Computed values

PBE0 gives ordered AlP$_{0.5}$Sb$_{0.5}$ in P3m1, No. 156 (1 GPa) a calculated min. direct gap of 1.593 eV.

PBEsol+SOC gives In2Al2AsSb3 in P3m1 a lowest optical-branch frequency at the BZ center (negative for an imaginary mode) of 30.33 cm⁻¹.

GGA-PBEsol predicts that cubic BaFeO3 in Pm-3m (+2.4% biaxial strain in the (111) plane, other dimensions held) has a net magnetic moment μ of 0.71 Bohr magnetons per atom. In the lab, unstrained BaFeO3 (cubic perovskite, Pm-3m) shows a saturation moment per atom of 0.7 μB (powder, in a saturating field, magnetisation).

GGA-PBEsol gives MgCd$_2$Zn$_2$S$_5$ in R3m, No. 160 an incompressibility of 65 GPa.

GGA-PBEsol predicts that CdHg$_2$ZnS$_3$Se in Pm, No. 6 has an incompressibility of 61 GPa.

MACE-MPA-0 (machine-learned potential) predicts that AlB2-type ZrB2 in P6/mmm (-1% biaxial strain in the (10-10) plane) has a lowest optical-branch frequency at the BZ center (negative for an imaginary mode) of 413.6 cm⁻¹.

GGA-PBEsol gives tungsten triselenide (WSe$_3$) in Pm$\bar{3}$m, No. 221 (+0.8% (001) biaxial strain) (remark: doubtful) a lowest optical-branch frequency at the BZ center (negative for an imaginary mode) of -63.31 cm⁻¹.

GGA-PBEsol predicts that Cu$_2$NiPt in P4/mmm, No. 123 has a formation energy of -0.06 eV/atom.

r²SCAN+SOC predicts that In2AsAlSb4 in Pm has a DOS near E$_F$ (about ±0.2 eV) of 0.051 states/eV per atom.

GGA-PBEsol gives SrSnO2 in Pmmn a formation energy of -2.05 eV/atom.

GGA-PBEsol gives In$_3$GaAl$_2$P$_2$As$_4$ in P1, No. 1 a hole conductivity effective mass (directional harmonic mean) of 0.141 m_0, an arithmetic mean of the Voigt and Reuss shear moduli of 35.00 GPa, a VRH Young's modulus of 89.45 GPa, a max. Γ phonon freq. (computed cell) of 418.1 cm⁻¹, a ΔH$_{mix}$ relative to Ga$_2$AlPAs$_2$ (Cm) and In$_2$AlPAs$_2$ (Cm) of 3.773 meV per atom and a Hill-averaged Poisson ratio of 0.278.

PET-MAD-S 1.6 (machine-learned potential) gives LaAuZn$_2$Sn in I4mm, No. 107 a formation energy of -0.57 eV/atom.

PET-OMAD-S+D3(BJ) (machine-learned potential) gives In$_2$Al$_5$Sb$_4$As$_3$ in R3m, No. 160 (2 GPa) a lowest optical-branch frequency at the BZ center (negative for an imaginary mode) of 23.31 cm⁻¹.

MS-B86bl predicts that ZrCoNiZn in F$\bar{4}$3m, No. 216 (+1% uniaxial deformation along [111], cell otherwise fixed) has a DOS near E$_F$ (about ±0.2 eV) of 0.847 states/eV per atom and an average band velocity magnitude at E$_F$ of 2.936 10⁵ m/s.

GGA-PBEsol predicts that AgBS$_2$ in Cc, No. 9 (4 GPa) has a D$_{calc}$ of 4.469 g/cm³, an average nearest-neighbor distance ⟨d$_{NN}$⟩ of 1.955 Å and a mean first-shell distance at the S site of 1.810 Å.

GGA-PBEsol predicts that NbIr in P2/m, No. 10 (remark: without LO-TO splitting) has a highest Γ-point phonon frequency of 210 cm⁻¹.

DD-r²SCANH gives LiCdAlS$_3$ in Cm, No. 8 a calculated E$_g$ of 4.25 eV.

HSE03 predicts that Ba$_2$HgAsSb in P2$_1$/m, No. 11 has a calculated E$_g$ of 0.62 eV.

DD-RSH-CAM gives BeCd$_4$Se$_3$Te$_2$ in Imm2, No. 44 (1 GPa) a calculated E$_g$ of 1.75 eV.

LDA gives HfZr$_3$O in Pm$\bar{3}$m, No. 221 (remark: doubtful: it includes the strain energy of another functional's geometry) a formation energy of -1.26 eV/atom.

optPBE-vdW gives Zr$_2$HfNbSe$_8$ in C2/m, No. 12 (+1% (100) biaxial strain) a calculated E$_g$ of 0.00 eV.

PET-OMat-S (machine-learned potential) predicts that TaCrSiC3 in P3m1 (on the lattice of TaMoSiC3) has a lowest optical-branch frequency at the BZ center (negative for an imaginary mode) of 82.30 cm⁻¹.

optB88-vdW predicts that LaPd$_4$Cu in Cmmm, No. 65 (remark: doubtful: it includes the strain energy of another functional's geometry) has a formation energy of -0.60 eV/atom.

LDA predicts that Li2TlSbBr6 in R-3 has a formation energy of -1.27 eV/atom.

GGA-PBEsol gives B3AlP3As in Amm2 (at 3 GPa) an average volume per atom of 13.9 Å³ per atom.

MACE-MPA-0 (machine-learned potential) gives HgZnSeS in Cc, No. 9 (+2.4% uniaxial deformation along [010], cell otherwise fixed) (remark: without LO-TO splitting) a highest Γ-point phonon frequency of 257 cm⁻¹.

GGA-PBEsol predicts that CdZn$_4$Se$_4$Te in R3m, No. 160 (-1.6% (11$\bar{2}$0) biaxial strain) has a strain energy per atom of 4.009 meV per atom and an average in-plane normal stress (+ tensile, − compressive) of -1.677 GPa.

DD-RSH-CAM predicts that FrCs$_2$I$_3$Br$_6$ in C2/m, No. 12 has a calculated E$_g$ of 4.07 eV.

MS-B86bl predicts that MgPd$_5$P in P4/mmm, No. 123 has an average volume per atom of 15.0 Å³ per atom.

PBEsol+DMFT gives ZrPtNi$_4$ in F$\bar{4}$3m, No. 216 (2.5 GPa) a max. long-lived d moment (PM state) of 0.155 μB, a maximum instantaneous local moment of a d shell of 1.025 μB and a quasiparticle mass renormalization of 1.551.

r²SCAN predicts that MgMo$_2$O$_4$ in Fd$\bar{3}$m, No. 227 (6 GPa) has a DOS near E$_F$ (about ±0.4 eV) of 0.450 states/eV per atom.

HSE03 predicts that MoAu in Pmmn, No. 59 (constrained to the TaAu lattice) (remark: doubtful) has an average band velocity magnitude at E$_F$ of 4.207 10⁵ m/s.